tetragonal Rb2CuBiCl6 (P4/mmm, tetragonal) by SCAN (remark: doubtful) -> DOS near EF (about ±0.2 eV) 0.176 states/eV per atom
tetragonal ScMn5Sn2C2 (I4/mmm, tetragonal), +1.5% biaxial strain in the (110) plane, other dimensions held by MACE-MPA-0 (machine-learned potential) -> elastic strain energy 4.184 meV per atom, mean in-plane stress σ∥ (positive = tensile) 3.251 GPa
Mg2SnGeO6 (R3), +2% uniaxial strain along [11-20] by r2SCAN+rVV10 -> electron effective mass 0.31 mₑ
tetragonal zircon BiVO4 (I4_1/amd, tetragonal), -2.4% biaxial strain in the (001) plane by MACE-MPA-0 (machine-learned potential) -> elastic strain energy 10.04 meV per atom, mean in-plane stress σ∥ (positive = tensile) -4.826 GPa
rhombohedral Cd3Zn2O5 (R-3m, rhombohedral), on the lattice of Mg3Zn2O5 by PBEsol -> average nearest-neighbor distance 2.085 Å, average Cd-site bond length (6 nearest neighbors) 2.187 Å
trigonal Sn2SSe3 (P3m1, trigonal), on the lattice of W2SSe3 by optB86b-vdW -> DOS near EF (about ±0.2 eV) 0.556 states/eV per atom
LiPtGa2 (Fm-3m) by SCAN -> DOS near EF (about ±0.2 eV) 0.237 states/eV per atom, mean magnitude of the group velocity on the Fermi surface 10.46 10⁵ m/s
orthorhombic InGaSbAs (Pmm2, orthorhombic) by vdW-DF-cx -> theoretical band gap 0.00 eV
rhombohedral RuCo3Si4 (R3, rhombohedral) by PBEsol -> unit-cell edge length a 6.319 Å, c-axis lattice parameter 7.797 Å, volumetric mass density 7.210 g/cm³, average nearest-neighbor distance 2.307 Å, shortest Co–X distance (X in the first shell) 2.289 Å, maximum first-shell bond length around cobalt 2.791 Å
tetragonal Ba3Sn2Te7 (I4/mmm, tetragonal) by PBEsol -> volume 36.2 Å³ per atom
monoclinic In3AlSb3As (Pm, monoclinic), +1.2% uniaxial strain along [010] by PBE -> unit-cell edge length a 7.437 Å, unit cell dimension b 4.562 Å, c-axis lattice parameter 7.806 Å, volumetric mass density 5.089 g/cm³, average nearest-neighbor distance 2.725 Å, shortest As–X distance (X in the first shell) 2.632 Å
tetragonal K2HgF4 (I4/mmm, tetragonal) by PBE0@PBE -> theoretical direct gap Eg,dir 6.156 eV
ScCoTe (P-43m) by PBE (remark: doubtful: it includes the strain energy of another functional's geometry) -> ΔE vs. F-43m order 502.9 meV per atom
tetragonal Na2Mn2AsSb (P4mm, tetragonal), +2.4% uniaxial strain along [110], other dimensions held by PET-OMat-S (machine-learned potential) (remark: doubtful: it relaxed to a cell whose proportions differ from the given one's by over 8%) -> elastic strain energy 2.052 meV per atom, uniaxial stress σ (positive in tension) 1.259 GPa
tetragonal Mn2Sb (P4/nmm, tetragonal), +2.25% shear strain between [001] and [110] by PBE (remark: not the ground state) -> total magnetic moment per atom 1.67 μ_B/atom; vs experimental value: Mn2Sb (P4/nmm): net moment = 0.58 μB/atom (roughly, on a bulk sample)
monoclinic InAlN2 (Cm, monoclinic), -0.75% uniaxial strain along [010] by PET-OMat-S (machine-learned potential) -> elastic strain energy 0.492 meV per atom, uniaxial stress σ (positive in tension) -1.667 GPa